Computed values

Within r2SCAN+rVV10, TbSCl in P2₁/c is found to have a volume of 24.5 Å^3/atom.
α-MnMoO4-type chromium orthovanadate was studied in r²SCAN, where its volume equals 11.7 Å^3/atom. Experimentally, CrVO4 (C2/m) has a volume of 11.66 Å³/atom (293 K, diffraction).
Within r²SCAN, the (11-20) surface of HoScOs in P-62m is found to have an E_surf of 1.36 J/m².
Within r²SCAN, A15 V₃As in Pm3̄n is found to have a shear modulus μ of 117 GPa and a Young's modulus of elasticity of 297 GPa.